## Cu3MnO4 (space group Cc)
r²SCAN+U results
magnetic moment: 0.00 μB per atom

## germanium(IV) oxide (space group Pnma)
hybrid DFT (HSE06) results
volume: 9.6 Å³ per atom
lab value: GeO2 (P42/mnm): volume = 9.21 Å³/atom (diffraction)

## ordered ZnSe0.8S0.2 (space group R3m)
r²SCAN+rVV10 results
formation energy: -0.85 eV per atom

## Rb5ZnGeBr3 (space group P21/m)
DFT (r2SCAN) results
density: 3.37 g/cm³
energy above competing phases: 23 meV/atom
cohesive energy: 2.55 eV/atom

## GdRuO4 (space group Pca2_1)
hybrid DFT (HSE06) results
calculated least direct gap: 2.10 eV
calculated band gap with spin-orbit coupling: 1.96 eV

## YB3O6 (space group Ibam)
DFT (r2SCAN) results
volume: 9.8 Å³ per atom

## Mn2NiCuAl2 (space group C2/m)
DFT (r2SCAN) results
shear modulus: 87 GPa
Young's modulus: 210 GPa

## Co2Mo5N8 (space group P2/m)
DFT (r2SCAN) results
density: 7.73 g/cm³
energy above competing phases: 16 meV/atom
cohesive energy: 5.50 eV/atom
states at Fermi level: 0.03 per eV per atom

## SrV2O4Se2 (space group P4mm)
DFT (r2SCAN) results
calculated band gap: 0.00 eV

## NiCu4P2 (space group Pbcm)
r²SCAN+rVV10 results
volume: 11.8 Å³ per atom

## CrRuAl3 (space group P4mm)
DFT (r2SCAN) results
density: 5.52 g/cm³
energy above competing phases: 18 meV/atom
cohesive energy: 4.65 eV/atom
states at Fermi level: 0.16 per eV per atom

## Cu4MgO5 (space group I4/m)
DFT (r2SCAN) results
density: 6.18 g/cm³
energy above competing phases: 128 meV/atom
cohesive energy: 4.23 eV/atom